Calculated properties

Crystal & Symmetry & System & experiment & Theory & Remark & Result \\
\hline
tin strontium hafnium oxide (SnSrHf$_{2}$O$_{6}$) & P4/mmm & - & - & SevenNet-0 (machine-learned potential) & - & lowest Γ-point phonon frequency excluding acoustic modes (imaginary reported as negative) -165.8 cm⁻¹ \\
LiSbO$_{2}$ & R$\bar{3}$m & - & - & DFT (LDA) & - & hole eff. mass (directional harmonic avg.) 1.031 m_e \\
PbSi2Ge3 & C222 & - & - & DFT (LDA) & doubtful: it includes the strain energy of another functional's geometry & E$_{form}$ 0.2 eV per atom \\
gallium aluminum oxide (GaAlO$_{3}$) & R3c & +3% strain applied along the [0001] axis & - & DFT-PBEsol & - & average volume per atom 9 Å³/atom \\
Fe-Co-Ni compound Fe$_{3}$Co$_{3}$Ni$_{4}$ & P4mm & -2% strain applied along the [001] axis & - & MEAM (force field) & - & ΔE vs. the undeformed cell 3.051 meV/atom; stress along the uniaxial loading direction (positive for tension) -4.226 GPa \\
PtCo3Sn2Si2 & Pm & - & - & DFT-r2SCAN & - & crystal density 9.187 g/cm^3; average distance from each atom to its closest neighbor 2.333 Å; cell parameter a 5.478 Å; length of lattice vector b 3.485 Å; c-axis lattice parameter 6.304 Å; conventional-cell β 92.06 ° \\
silver gold oxide (AgAuO) & P4/mmm & P = 2.5 GPa & - & PET-OMAD-S (machine-learned potential) & - & lowest Γ-point phonon frequency excluding acoustic modes (imaginary reported as negative) -53.22 cm⁻¹ \\
GaIn3O6 & Pm & +2% uniaxial strain along [100] & - & DFT-PBEsol & - & cell parameter a 6.031 Å; length of lattice vector b 3.367 Å; c-axis lattice parameter 6.498 Å; crystal density 6.752 g/cm^3; average distance from each atom to its closest neighbor 2.036 Å; shortest O nearest-neighbour distance 1.867 Å \\
KMgLaWO$_{6}$ & F$\bar{4}$3m & - & - & DFT (LDA) & - & m$_{e}$* 1.11 m_e \\
Pt2GeSi & Pmma & - & - & DFT-r2SCAN & - & cell parameter a 4.950 Å; length of lattice vector b 4.955 Å; c-axis lattice parameter 4.991 Å; crystal density 13.32 g/cm^3; average distance from each atom to its closest neighbor 2.465 Å; shortest Ge nearest-neighbour distance 2.464 Å \\
Pb$_{5}$SnS$_{4}$Se$_{2}$ & C2/m & -3% strain applied along the [010] axis & - & DFT-r2SCAN & doubtful: the gap is so narrow that the bands may be inverted & hole eff. mass (directional harmonic avg.) 0.133 m_e \\
cesium copper chloride (CsCu$_{2}$Cl$_{3}$) & Cmcm & +4.5% (001) biaxial strain & CsCu2Cl3 (Cmcm): optical gap = 4.33 eV (film, 90 K, optical absorption) & PBE0 & - & calculated minimum direct energy gap 4.400 eV \\
cubic perovskite KCdF$_{3}$ & - & P = 3 GPa & KCdF3 (Pnma) at ambient pressure: volume = 16.13 Å³/atom (diffraction) & DFT-r2SCAN & - & average volume per atom 16 Å³/atom \\
titanium niobium nitride (Ti$_{2}$Nb$_{3}$N$_{5}$) & R$\bar{3}$m & +1% (11$\bar{2}$0) biaxial strain & - & AM05 & - & electronic DOS in a window of about ±0.2 eV centered on the Fermi energy 0.461 states/eV per atom \\
lead germanide (PbGe$_{7}$) & P3m1 & - & - & PET-OMAD-S (machine-learned potential) & - & elastic stiffness c44 23.61 GPa \\
Ge$_{2}$SSe & Pmn2$_{1}$ & +2.4% biaxial strain in (010), no Poisson relaxation & - & TASK & doubtful & m$_{e}$* 0.34 m_e \\
Ti-Ga compound TiGa & P4/nmm & in the unit cell of TiAl & - & DFT-r2SCAN & - & average distance from each atom to its closest neighbor 2.826 Å; ⟨d⟩ from the Ga site to its 12 NNs 2.844 Å \\
gallium aluminum nitride (Ga$_{5}$Al$_{3}$N$_{8}$) & Cm & - & - & DFT-PBEsol & - & hole eff. mass (directional harmonic avg.) 0.667 m_e \\
BaPbTi2O6 & P4/mmm & +2% biaxial strain in the (110) plane & - & DFT-PBEsol & - & ΔE vs. the undeformed cell 10.53 meV/atom; mean in-plane stress σ$_{∥}$ (positive = tensile) 6.864 GPa \\
lanthanum titanium silicide (LaTiSi$_{2}$) & Pmn2$_{1}$ & +1% (001) biaxial strain & - & DFT (LDA) & - & average volume per atom 19 Å³/atom \\
magnesium zinc oxide (MgZn$_{2}$O$_{3}$) & Cmc2$_{1}$ & - & MgZn2O3 (alloy, P63mc): band gap = 3.99 eV (film, optical transmission) & AM05 & - & calculated VBM–CBM gap 1.7 eV \\
lanthanum ruthenium aluminum oxide (La$_{2}$RuAlO$_{6}$) & P4/mmm & - & - & CHGNet 0.3.0 (machine-learned potential) & without LO-TO splitting & maximum zone-center phonon frequency (no LO-TO splitting) 729 cm⁻¹ \\
LiCoNbO4 & P4322 & - & - & optB88-vdW & - & largest atomic spin magnetic moment 2.528 μB \\
indium gallium nitride (In$_{3}$GaN$_{4}$) & P3m1 & +1% (0001) biaxial strain & - & DFT-PBE & - & cell parameter a 3.528 Å; c-axis lattice parameter 11.30 Å; crystal density 6.412 g/cm^3; average distance from each atom to its closest neighbor 2.107 Å; shortest N nearest-neighbour distance 1.954 Å; longest center-to-vertex distance in the N coordination polyhedron 2.207 Å \\